Computed values

Task: estimate the PBEsol+D3(BJ) result for a nanosheet of Ga₃Te₂Se (Cm) (2 layers).
Answer: computed direct band gap 1.343 eV
Experimentally, Ga3Te2Se (alloy, C2/m) has a band gap of 1.78 eV (nanostructure, room-temperature photoluminescence).

Task: estimate the PBEsol+D3(BJ) result for the (010) face of GeSiO₄ (Cmmm) (12.3 Å film).
Answer: computed direct band gap 2.261 eV